compound; symmetry; case; theory; volume [Å³ per atom]; lab value
Ni₉Fe₂Mn; Cmmm, orthorhombic; +0.8% equibiaxial strain in (001); MACE-MPA-0 (machine-learned potential); 11.3; -
ordered WS₀.₅Se₁.₅; P3m1, trigonal; -1% [11̄00] uniaxial strain; GFN1-xTB (tight binding); 18.2; -
Ga2SiO5; Pnnm; +0.5% biaxial strain in the (010) plane; SevenNet-l3i5+D3(BJ) (machine-learned potential); 11.9; -
zinc-blende AlP; F4̄3m, cubic; -1.6% [110] uniaxial strain; PET-OMAD-S (machine-learned potential); 20.3; -
alpha-Li₂O; -; -; r2SCAN+D3(BJ); 8.0; volume = 8.19 Å³/atom (diffraction)
Ni₃Co₄FeMg₁₈; Cm, monoclinic; -; GGA-PBE; 17.8; -
C15 CaAl2; Fd-3m; -; vdW-DF-cx; 21.1; volume = 21.49 Å³/atom (diffraction)
CoNi2Si6; Immm; -0.75% biaxial strain in the (001) plane; GGA-PBEsol; 12.6; -
ordered Sn₀.₅Si₀.₅O₂; Cmmm, orthorhombic; ordering with Pm symmetry, 67% of pairs unlike; rigid-ion Morse (force field); 10.1; -
Al₄Ni₂CoRu; R3̄m, rhombohedral; +1.6% equibiaxial strain in (0001); GGA-PBE; 12.7; -
rock-salt TiN; -; +3.6% equibiaxial strain in (001); SCAN; 10.0; unstrained TiN (Fm-3m): volume = 9.51 Å³/atom (diffraction)
ordered GaP₀.₅As₀.₅; P3m1, trigonal; -; GGA-PBE; 22.2; -
Ni₆FeMn; Fm3̄m, cubic; -1.5% equibiaxial strain in (001); GGA-PBEsol; 10.6; -
ordered Cu₃Ta₀.₅Nb₀.₅Te₄; P4̄2m, tetragonal; +1.6% equibiaxial strain in (110); PET-MAD-S 1.6 (machine-learned potential); 27.0; -
SnTaS₄; P6̄m2, hexagonal; -; r2SCAN+rVV10; 21.1; -
L12 Au₃Ag; -; -; PBE+SOC; 17.7; -
SbAlPAs; R3m, rhombohedral; -; PET-OMat-S (machine-learned potential); 28.4; -
CoMnP; Pnma, orthorhombic; -; GGA-PBEsol; 10.8; volume = 11.64 Å³/atom (diffraction)
rock-salt MgS; Fm3̄m, cubic; -; r²SCAN; 17.5; volume = 17.61 Å³/atom (diffraction)
infinite-layer SrFeO2; P4/mmm; spins ferromagnetic; PBE+U; 14.4; SrFeO2 (P4/mmm): volume = 13.84 Å³/atom (diffraction)
Ag₄NaSb₂; R3̄m, rhombohedral; +1.5% [11̄00] uniaxial strain; rev-vdW-DF2; 23.2; -
Sn3In2O6; I4/mmm; -; r²SCAN; 15.6; -
PbCdS2; P3m1; -; r²SCAN; 29.9; -
ordered GeS₀.₅Se₀.₅; Pm, monoclinic; -; r2SCAN+rVV10; 22.5; -